Calculated properties

AlO6Sb2Ti in #25, at 7.5 GPa by DFT-PBEsol → volume 11.2 Å³ per atom
Cu2O7Ta2 in #5 by DFT-PBE → volume 18.5 Å³ per atom
LaO6Sc2Y in #123 by SevenNet-0 (machine-learned potential) → volume 13.3 Å³ per atom
Ta4MoC5 in R-3m, -0.75% biaxial strain in the (10-10) plane by CHGNet 0.3.0 (machine-learned potential) → volume 11.1 Å³ per atom
BiHf2NaO6 in #146, at 4 GPa by MACE-MPA-0 (machine-learned potential) → volume 13.3 Å³ per atom
PtNi3Si4 in R3 by MACE-MPA-0 (machine-learned potential) → volume 12.1 Å³ per atom
lithium metatantalate in #167, at 4 GPa by DFT (r2SCAN) → volume 10.4 Å³ per atom [experiment: LiTaO3 (R3c) at ambient pressure: volume = 10.57 Å³/atom (293 K, diffraction)]
disilver sulfide in #225 by PET-OMat-S (machine-learned potential) → volume 20.3 Å³ per atom [experiment: Ag2S (P21/c): volume = 17.97 Å³/atom (diffraction)]
GeSi10Sn in #8, +2.4% isotropic strain within the (001) plane by DFT-PBEsol → volume 22.1 Å³ per atom
AlCo2Cu2 in #44, -1% axial strain in the [100] direction by EAM (force field) (remark: doubtful: it relaxed to a cell whose proportions differ from the given one's by over 8%) → volume 12.4 Å³ per atom
C4Si3Sn in #215, -0.5% axial strain in the [111] direction by DFT (LDA) → volume 11.2 Å³ per atom
Mg3O4Zn in #12, ordered C2/m structure with 46% unlike-atom pairs by MACE-MPA-0 (machine-learned potential) → volume 9.8 Å³ per atom